Calculated properties

crystal & symmetry & case & functional & remark & result & lab value \\
\hline
metallic silver (Ag) & Im3̄m, No. 229 & - & SCC-DFTB (tight binding) & - & cell volume per atom 19.3 Å3/atom & Ag (Fm-3m): volume 17.06 Å³/atom (diffraction) \\
Cd4SSe2Te & Pm & - & LDA & - & cell volume per atom 28.1 Å3/atom & - \\
GeSi3O8 & Cmmm & +1% biaxial strain in the (001) plane & HSE06@PBE & - & computed minimum direct band gap 5.798 eV & - \\
Ba2 Cl1 P1 & R3̄m, No. 166 & +1.5% uniaxial strain along [1-100] & LDA & doubtful & average high-frequency dielectric constant 6.497; n_avg (long-wavelength limit, mean over directions) 2.549 & - \\
As2 La1 Li1 V1 & Pmmm, No. 47 & +3.6% biaxial strain in the (100) plane & LDA & - & net magnetic moment μ 0.37 μB per atom & - \\
TiTaO4 & Cmmm & - & PBE & - & net magnetic moment μ 0.12 μB per atom & - \\
Ba2 Cd1 Mn1 O4 & P4/mmm, No. 123 & - & optB86b-vdW+U & - & computed band-gap energy 0.00 eV & - \\
K1 La1 O6 Zr2 & Pmm2, No. 25 & at 4 GPa & PBEsol & - & longest center-to-vertex distance in the K coordination polyhedron 3.520 Å; ΔV/V0 -2.607 % & - \\
La2 Li1 Na1 O12 Ti4 & P1, No. 1 & - & PBEsol & - & formation energy per atom -3.17 eV per atom & - \\
potassium trifluoromanganate (KMnF₃) & Pm3̄m, No. 221 & on the lattice of KCuF3 & PBEsol & - & average distance from each atom to its closest neighbor 2.170 Å; mean distance d_avg of the 6 nearest atoms from the Mn site 2.004 Å & - \\
Nb1 O8 Ru3 & Cmmm, No. 65 & at 6 GPa & PET-OMat-S (machine-learned potential) & - & cell volume per atom 10.8 Å3/atom & - \\
As3 Ga2 In1 & I4̄m2, No. 119 & - & PBEsol & - & cell volume per atom 24.5 Å3/atom & - \\
bcc elemental sodium & - & at 4 GPa & EAM (force field) & - & cell volume per atom 30.1 Å3/atom & Na (Im-3m) at ambient pressure: volume 37.98 Å³/atom (78 K, diffraction) \\
HfZrSe4 & I-4m2 & +2.25% biaxial strain in the (001) plane & PBEsol & - & unit-cell edge length a 5.387 Å; c lattice constant 10.79 Å; crystallographic density Dx 6.211 g/cm^3; average distance from each atom to its closest neighbor 2.627 Å; distance from hafnium to the closest atom in its first coordination shell 2.613 Å; longest center-to-vertex distance in the Hf coordination polyhedron 2.694 Å & - \\
LiZnPO4 & I-4 & +2% uniaxial strain along [001] & PBEsol & - & mean transverse normal strain -0.876 % & - \\
B2 TiAl & Pm-3m & - & PBE & - & N(E) within ~0.2 eV of EF 1.162 states/eV per atom; ⟨vF⟩ 2.713 10⁵ m/s & - \\
Al1 Ga1 O3 & R3c, No. 161 & -0.5% uniaxial strain along [1-100] & PBEsol & - & mean transverse normal strain 0.140 % & - \\
As1 Sb5 Se3 Te3 & P3m1, No. 156 & - & PBE+D3(BJ) & - & cell volume per atom 27.9 Å3/atom & - \\
WMoTe4 & - & sheet & HSE06@PBE & - & IP 4.88 eV & - \\
Cs2 Ni2 O3 & P2₁/c, No. 14 & - & r2SCAN & - & highest spin moment of any atom 1.290 μ_B & - \\
RbAgF3 & Pm-3m & - & LDA & - & bulk elastic modulus 82 GPa & - \\
La1 Li1 O6 Sn2 & P4/mmm, No. 123 & - & MACE-MPA-0 (machine-learned potential) & without LO-TO splitting & highest Γ-point phonon frequency 744 cm⁻¹ & - \\
BaPbSn2O6 & P4/mmm & +0.5% uniaxial strain along [001] & PBE & - & cell volume per atom 14.3 Å3/atom & - \\
O6 Sr2 Ta1 Zr1 & P4/mmm, No. 123 & - & PET-OMat-S (machine-learned potential) & - & cell volume per atom 14.0 Å3/atom & - \\